Computed values

formula; symmetry; experiment; method; result
SrCaFeNbO₆; F4̄3m; -; r2SCAN+U; "formation energy relative to the convex hull 59 meV atom⁻¹; density 5.00 g/cm3"
Hf5Te4; I4/m; -; DFT-r2SCAN; ρλ product along the least favorable axis 24.6 ×10⁻¹⁶ Ω m²
Nb₅Sn; Cmmm; -; DFT-r2SCAN; bulk modulus B 169 GPa
C₈H₁₀Br₂MnN₄O₂; C2/c; -; r2SCAN+rVV10 shifted to the HSE06 gap; "refractive index n along [010] at λ = 589 nm 1.81; 589 nm index of refraction with vibration direction nearly normal to (001) 1.81; principal refractive index at 589 nm (6° from a) 1.94"
ScIrF6; R-3; -; DFT-r2SCAN; cohesive energy E_c including the spin-orbit interaction 4.85 eV/atom
CaPd4P3; P4/mmm; -; DFT-r2SCAN; "shortest P–P distance 2.18 Å; shortest Pd–P bond length 2.44 Å; shortest Ca–P bond length 3.11 Å"
Ba3Lu4O9; R3; band gap = 5.64 eV (powder, diffuse reflectance); DFT-HSE06; "computed smallest valence-to-conduction band separation at the same k-point 5.00 eV; computed energy gap including spin-orbit interaction 4.97 eV; computed spin-orbit-corrected direct band-gap energy 4.97 eV"
Ba3GeSe4; Pmn21; -; r2SCAN+rVV10; effective mass of electrons 0.47 m_0
Rb₄OsO₄; I4/m; -; DFT-r2SCAN; electron eff. mass (ab plane) 19 m_0
Zr₃Tc₂Cu; P4/mmm; -; DFT-r2SCAN; "per-atom electron population of the occupied Zr(4d) states 3.1; centroid of the occupied Zr 4d PDOS (E_F = 0) -2.16 eV; per-atom electron population of the occupied Tc(4d) states 6.3; centroid of the occupied Tc 4d PDOS (E_F = 0) -1.89 eV; per-atom electron population of the occupied Cu(3d) states 9.6; centroid of the occupied Cu 3d PDOS (E_F = 0) -3.40 eV"
Nd6WO12; R-3; -; r2SCAN shifted to the HSE06 gap; "refractive index at 589 nm (E ⊥ c) 2.11; refractive index n in the crystallographic c direction at λ = 589 nm 2.07"
BaPdAuAl₂; P4/nmm; -; DFT-r2SCAN; "Ba 5d contribution to N(E_F) in states per eV per Ba atom 0.51; Pd 4d contribution to N(E_F) in states per eV per Pd atom 0.18; Au 5d contribution to N(E_F) in states per eV per Au atom 0.081; Al 3p contribution to N(E_F) in states per eV per Al atom 0.54"
TiAl₅; Cmmm; -; DFT-r2SCAN; "shortest Al–Al distance 2.76 Å; shortest Ti–Al bond length 2.76 Å"
ordered YMg₀.₅Zn₁.₅; P3̄m1; -; DFT-r2SCAN; cell volume per atom 20.7 Å3/atom
CsPuCl₆; C2/m; -; r2SCAN+rVV10 shifted to the HSE06 gap; "principal refractive index at 589 nm (24° from a) 1.99; refractive index n along [010] at λ = 589 nm 2.01; RI at 589 nm (52° from the c axis) 2.02"
MgIn₁₂Bi₇; R3̄; -; r2SCAN+rVV10; "In 5s contribution to N(E_F) in states per eV per In atom 0.13; In 5p contribution to N(E_F) in states per eV per In atom 0.22; Bi 6s contribution to N(E_F) in states per eV per Bi atom 0.028; Bi 6p contribution to N(E_F) in states per eV per Bi atom 0.53"